{"compound": "tetragonal CoTa2", "space_group": "I4/mcm, No. 140", "method": "PET-OMat-S (machine-learned potential)", "volume per atom [Å3/atom]": 16, "experiment": "volume 15.49 Å³/atom (diffraction)"}
{"compound": "pyrite CoS2", "method": "GGA-PBEsol", "volume per atom [Å3/atom]": 13, "experiment": "volume 14.16 Å³/atom (295 K, diffraction)"}
{"compound": "tetragonal perovskite ZrSrO3", "method": "SevenNet-l3i5 (machine-learned potential)", "volume per atom [Å3/atom]": 14, "experiment": "ZrSrO3 (Pnma): volume 13.79 Å³/atom (diffraction)"}
{"compound": "monoclinic ordered In0.25Al0.25Ga0.5Sb", "space_group": "Cm, No. 8", "method": "MACE-MPA-0 (machine-learned potential)", "volume per atom [Å3/atom]": 31}
{"compound": "NaAu2", "space_group": "Fd-3m", "system": "at 5 GPa", "method": "PET-MAD-S 1.6 (machine-learned potential)", "volume per atom [Å3/atom]": 19, "experiment": "NaAu2 (Fd-3m) at ambient pressure: volume 20.16 Å³/atom (diffraction)"}
{"compound": "zinc-blende InAs", "space_group": "F-43m, No. 216", "system": "biaxially strained by +1% in the (110) plane", "method": "AM05", "volume per atom [Å3/atom]": 29, "experiment": "unstrained InAs (F-43m): volume 27.79 Å³/atom (diffraction)"}
{"compound": "tetragonal Ti2YLaO6", "space_group": "P4/mmm, No. 123", "method": "GGA-PBE", "volume per atom [Å3/atom]": 12}
{"compound": "Nb2Mo3", "space_group": "C2/m", "method": "r²SCAN", "volume per atom [Å3/atom]": 16}
{"compound": "BaGeMoO6", "space_group": "P312", "method": "GGA-PBE", "volume per atom [Å3/atom]": 15}
{"compound": "ilmenite KSbO3", "method": "GGA-PBEsol", "volume per atom [Å3/atom]": 15, "experiment": "volume 15.11 Å³/atom (diffraction)"}
{"compound": "BAlNAs", "space_group": "Pmc21", "method": "MACE-MPA-0 (machine-learned potential)", "volume per atom [Å3/atom]": 13}
{"compound": "2H-AlN", "system": "+2.4% uniaxial deformation along [11-20]", "method": "MEAM (force field)", "volume per atom [Å3/atom]": 10, "experiment": "unstrained AlN (P63mc): volume 10.43 Å³/atom (diffraction)"}
{"compound": "orthorhombic Fe4V8Y", "space_group": "Fmmm, No. 69", "method": "GGA-PBE", "volume per atom [Å3/atom]": 14}
{"compound": "orthorhombic WCoP", "space_group": "Pnma, No. 62", "system": "-0.5% uniaxial deformation along [010]", "method": "r²SCAN", "volume per atom [Å3/atom]": 12}
{"compound": "rhombohedral BiLa2FeO6", "space_group": "R-3, No. 148", "method": "MACE-MPA-0 (machine-learned potential)", "volume per atom [Å3/atom]": 15}
{"compound": "VHf2NbO8", "space_group": "Cmm2", "method": "DFT-LDA", "volume per atom [Å3/atom]": 11}
{"compound": "MgLa2Ni2", "space_group": "P4/mbm", "system": "+1% biaxial strain in the (001) plane", "method": "GGA-PBEsol", "volume per atom [Å3/atom]": 22}
{"compound": "tetragonal ordered Zn0.5Cd0.5Te", "space_group": "P-4m2, No. 115", "system": "biaxially strained by +3.6% in the (001) plane", "method": "r²SCAN", "volume per atom [Å3/atom]": 32}
{"compound": "Cu2InGaO4", "space_group": "P-3m1", "method": "r²SCAN", "volume per atom [Å3/atom]": 12}
{"compound": "tetragonal PtTaGe", "space_group": "P4/nmm, No. 129", "system": "under 4 GPa pressure", "method": "PET-MAD-S 1.6 (machine-learned potential)", "volume per atom [Å3/atom]": 16}
{"compound": "L12 Pt3Ni", "space_group": "Pm-3m, No. 221", "method": "GGA-PBEsol", "volume per atom [Å3/atom]": 14}
{"compound": "cubic C", "space_group": "Fd-3m, No. 227", "system": "under 1.5 GPa pressure", "method": "DFT-LDA", "volume per atom [Å3/atom]": 5, "experiment": "C (Fd-3m) at ambient pressure: volume 5.67 Å³/atom (diffraction)"}
{"compound": "cubic ordered ZnTe0.25Se0.75", "space_group": "P-43m, No. 215", "method": "GGA-PBE", "volume per atom [Å3/atom]": 25}
{"compound": "hexagonal ordered Ge1.5Si1.5N4", "space_group": "P-6, No. 174", "system": "biaxially strained by -3% in the (0001) plane", "method": "GGA-PBEsol", "volume per atom [Å3/atom]": 11}